DFT results

In4Sb3Te (space group P-43m) by PBEsol, quasi-harmonic to first order → mean linear thermal expansivity at 300 K calculated with the PBEsol functional 1.5 10⁻⁶/K, average linear thermal expansion coefficient from 300 to 1000 K calculated with PBEsol 1.7 10⁻⁶/K, average Grüneisen parameter at 300 K (PBEsol) 0.15, isochoric thermal pressure coefficient at 300 K calculated with the PBEsol functional 0.17 MPa/K
Al11Mn2W2 (space group P-1) by r2SCAN meta-GGA → net spin moment 0.00 μB/atom
Ca2CdSr (space group Cmcm), wavelength: 532, thickness: 10 by PBEsol, from the optical spectrum → Drude plasma energy ħω_p 3.03 eV
CsCl-type CaPd (space group Pm-3m) by DFT (PBEsol) → smallest principal value of the phonon-limited resistivity tensor at 300 K 7.67 micro-ohm cm, resistivity anisotropy ρ_max/ρ_min 1.00, phonon contribution to the electrical resistivity at 77 K (Ziman formula) 1.63 micro-ohm cm, temperature coefficient of resistivity (TCR) due to electron-phonon scattering at 300 K 0.34 % per K, electron mean free time in the Drude model at 300 K 28.2 fs, DFT-PBEsol intraband plasma frequency 4.75 eV
O6SiTh2 (space group C2) by r2SCAN meta-GGA → electronic contribution to the dielectric constant 4.00
HfPbSe4Tl2 (space group C2/c) by r2SCAN+rVV10 → volume per atom 28.0 Å^3/atom; vs experiment: volume = 27.82 Å³/atom (296 K, diffraction)
NaCuSe (space group P4/nmm) by HSE06 hybrid DFT → computed lowest direct bandgap 1.19 eV, ρ 4.80 g/cm3
AsRhSe (space group P2_13) by r2SCAN+rVV10 (remark: without LO-TO splitting) → highest phonon wavenumber at q = 0 (without LO–TO splitting) 279 cm^-1